{"compound": "Fe4S3", "space_group": "R3c", "method": "r²SCAN+rVV10", "density [g/cm^3]": 4.49, "energy relative to competing phases [meV per atom]": 67, "cohesion energy [eV/atom]": 4.52}
{"compound": "Al2Mo4O9", "space_group": "P-3c1", "system": "transition: Néel", "method": "HSE06 fit to orders, Monte Carlo", "T_N (HSE06, fit to magnetic configurations) [K]": 1250}
{"compound": "Co4RhGa8", "space_group": "No. 123", "method": "DFT-r2SCAN", "bulk modulus B_0 [GPa]": 130}
{"compound": "CrNiSi2", "space_group": "No. 146", "method": "DFT-r2SCAN", "density [g/cm^3]": 5.95, "energy relative to competing phases [meV per atom]": 84, "cohesion energy [eV/atom]": 4.66, "DOS at E_F [per eV per atom]": 0.31}
{"compound": "Mn2Al2C3", "space_group": "No. 166", "method": "DFT-PBEsol", "atomic volume [Å³/atom]": 10.4}
{"compound": "Al2MoSe4", "space_group": "C2/m", "method": "r²SCAN+rVV10", "formation energy from the elements [eV/atom]": -0.66}
{"compound": "Y4MnFe2AlO12", "space_group": "No. 14", "method": "DFT-r2SCAN", "remark": "the magnetic order is undecided", "maximum magnetic moment on an individual atom [μ_B]": 3.82, "saturation magnetisation μ_0M_s [T]": 0.21, "E(lowest non-FM order) − E(FM) [meV per magnetic atom]": -136}
{"compound": "CsInO2", "space_group": "No. 61", "method": "DFT-r2SCAN", "formation energy from the elements [eV/atom]": -1.68}
{"compound": "YAu3S3", "space_group": "No. 49", "method": "r²SCAN+rVV10", "calculated direct band gap [eV]": 0.83}
{"compound": "MnNb2N3", "space_group": "Cmcm", "method": "DFT-r2SCAN", "maximum magnetic moment on an individual atom [μ_B]": 3.79, "saturation magnetisation μ_0M_s [T]": 0.00, "magnitude of the spin polarisation of the Fermi-level density of states [%]": 0.00, "E(lowest non-FM order) − E(FM) [meV per magnetic atom]": -79}
{"compound": "NaLiInGe", "space_group": "No. 164", "method": "DFT-r2SCAN", "formation energy from the elements [eV/atom]": -0.28}
{"compound": "Cu3Mo2O9", "space_group": "No. 2", "method": "r²SCAN+U", "maximum magnetic moment on an individual atom [μ_B]": 0.71, "saturation magnetisation μ_0M_s [T]": 0.00, "E(lowest non-FM order) − E(FM) [meV per magnetic atom]": -9, "measured": "Cu3Mo2O9 (monoclinic P2_1/m, P21/m): ordered moment = 0.57 μB (for Cu, 1.6 K, neutron powder diffraction)"}
{"compound": "AlRuVO5", "space_group": "Cc", "method": "r²SCAN+U", "density [g/cm^3]": 5.59, "energy relative to competing phases [meV per atom]": 53}
{"compound": "FeAl3N4", "space_group": "No. 156", "method": "DFT-r2SCAN", "calculated band gap [eV]": 1.35}
{"compound": "(111) Zr3Ir4Zn surface", "space_group": "No. 229", "method": "DFT-r2SCAN", "E_surf [J m⁻²]": 1.75}
{"compound": "ScNi3H", "space_group": "No. 194", "method": "DFT-r2SCAN", "density [g/cm^3]": 7.14, "energy relative to competing phases [meV per atom]": 51, "cohesion energy [eV/atom]": 4.41, "DOS at E_F [per eV per atom]": 0.08}
{"compound": "NaWSi2", "space_group": "C2/m", "method": "DFT-r2SCAN", "calculated band gap [eV]": 0.00}
{"compound": "NiPd6Ga", "space_group": "No. 123", "method": "DFT-r2SCAN", "maximum magnetic moment on an individual atom [μ_B]": 1.06, "saturation magnetisation μ_0M_s [T]": 0.00, "magnitude of the spin polarisation of the Fermi-level density of states [%]": 0.00, "E(lowest non-FM order) − E(FM) [meV per magnetic atom]": -25}
{"compound": "ordered Sn0.5Si0.5O2", "space_group": "No. 121", "method": "r²SCAN+rVV10", "total magnetic moment per atom [μ_B/atom]": 0.00}
{"compound": "Fe3Pd4Al8", "space_group": "No. 221", "method": "DFT-r2SCAN", "total magnetic moment per atom [μ_B/atom]": 0.08}
{"compound": "Li2MgIn2VO6", "space_group": "C2/m", "method": "r²SCAN+U", "calculated band gap [eV]": 0.66}
{"compound": "Nb11O13", "space_group": "No. 123", "system": "along: 0 0 1", "method": "DFT-r2SCAN", "theoretical tensile strength along c [GPa]": 37.2, "critical strain at the ideal tensile strength [%]": 16}
{"compound": "Cu2RuWO6", "space_group": "R-3", "method": "DFT-r2SCAN", "density [g/cm^3]": 8.08, "energy relative to competing phases [meV per atom]": 115, "cohesion energy [eV/atom]": 5.23, "DOS at E_F [per eV per atom]": 0.27}
{"compound": "LiScGeS4", "space_group": "Pnma", "method": "r²SCAN+rVV10", "formation energy from the elements [eV/atom]": -1.31}